DFT results

formula, space group, case, measured, theory, remark, result
CuFeI4, C2, -, -, HISS, -, calculated width of the largest electronic gap close to EF 2.138 eV; calculated ε(lowest unoccupied) − ε(highest occupied) 2.138 eV; maximum spin magnetic moment on a single atom 3.938 Bohr magnetons
gadolinium titanate pyrochlore, -, "Sr atom occupying a Gd lattice site, 1-in-8 replacement", -, r2SCAN, -, total spin magnetic moment of the cell 48 Bohr magnetons; maximum spin magnetic moment on a single atom 6.893 Bohr magnetons
Pb4SnS5, C2/m, "(110) facet, film 7.8 angstroms in thickness", -, mBEEF, -, calculated Eg (direct) 1.678 eV
tetragonal CaTiO3, I4/mcm, -, "CaTiO3 (orthorhombic perovskite, Pnma): band gap 3.5 eV", mBEEF, -, calculated VBM–CBM gap 2.74 eV
BaMg11Zn, P-1, "neutral Zn-on-Mg antisite (next to 8 Mg and 2 Zn), 26-atom supercell, referenced to the pure elements", -, r2SCAN, -, formation enthalpy -0.11 eV
La2PtAuZn4, Amm2, -, -, LDA, -, DOS near EF (about ±0.4 eV) 0.584 states/eV per atom
AlGa4N3As2, P1, -, -, LDA, -, calculated VBM–CBM gap 0.68 eV
PdAu3Al, C2/m, -, -, PBEsol, -, elastic-constant Debye temperature TD 203.0 K
La2MnAuN, P4/mmm, "neutral N vacancy, 30-atom cell", -, r2SCAN, -, DOS near EF (about ±0.4 eV) 0.679 states/eV per atom; spin polarization near EF -10.69 %; total spin magnetic moment of the cell 22.92 Bohr magnetons; maximum spin magnetic moment on a single atom 3.788 Bohr magnetons
SrCa2YPd, P2/m, "Pt substituting for Pd, 1 in 6", -, r2SCAN, -, unit-cell edge length a 5.479 Å; unit-cell edge length b 5.777 Å; unit-cell parameter c 5.788 Å; mean dopant–neighbour distance over the 6 closest atoms 2.821 Å; relative variation of the volume per atom -0.161 %
Hf3Ti4CN6, R3m, "Sn atom occupying a Ti lattice site (site 3 of 4), with 8.33% tin", -, r2SCAN, -, unit-cell edge length a 3.126 Å; unit-cell parameter c 53.17 Å; mean dopant–neighbour distance over the 6 closest atoms 2.177 Å; relative variation of the volume per atom 1.529 %
K2PbSeTe, P2_1/m, "(010) facet, film 11.3 angstroms in thickness", -, r2SCAN, -, calculated Eg (direct) 1.657 eV
Ta3Ni2, I4/mmm, "(110) facet, film 4.5 angstroms in thickness", -, r²SCAN+rVV10, -, workfunction 4.67 eV
Th3P4-type hafnium(IV) nitride, -, -, "band gap 1.8 eV (at an unstated temperature, by x-ray absorption and emission)", HSE06, -, calculated width of the largest electronic gap close to EF 1.954 eV; calculated ε(lowest unoccupied) − ε(highest occupied) 1.954 eV
FeCoHfSi2, I-4m2, -, -, PET-OMat-S (machine-learned potential), -, lowest ω_opt(Γ) (< 0 if imaginary) 127.8 cm⁻¹
Cu9Zn2Ge, P4/mmm, "neutral Ge-on-Cu antisite (site 3 of 4), supercell size: 48 atoms", -, PBEsol, -, DOS near EF (about ±0.4 eV) 0.282 states/eV per atom
MoGaO4, I41md, "(110) surface, 9.2 Å film", -, MS-PBEl, -, workfunction 5.08 eV
HfPdSi, Pnma, "(001) facet, film 3.8 angstroms in thickness", -, HSE06, doubtful, workfunction 3.39 eV
calcium silicon nitride, I-42d, "(110) facet, film 9.2 angstroms in thickness", -, vdW-DF3-opt1, doubtful: it includes the strain energy of another functional's geometry, surface formation energy 1.74 J/m2
dinickel germanide, P6_3/mmc, "Be atom occupying a Ni lattice site (14-fold site), 1-in-24 replacement", -, r2SCAN, -, DOS near EF (about ±0.4 eV) 0.515 states/eV per atom
ScSbSe2Te, -, "As atom occupying a Te lattice site (next to 3 Sb) in a sheet, 1-in-6 replacement", -, AM05, doubtful, workfunction 4.95 eV
Ti2Mn2VFeAl2, P-4m2, -, -, PBEsol, doubtful, volume 13.0 Å^3/atom
Fe3In4, C2/m, -, -, PBEsol, -, formation energy per atom 0.11 eV/atom
Sn5Ge3Si4, P3m1, "Sb atom occupying a Sn lattice site (site 4 of 5), with 6.67% antimony", -, r2SCAN, doubtful, total spin magnetic moment of the cell 0.434 Bohr magnetons; maximum spin magnetic moment on a single atom 0.031 Bohr magnetons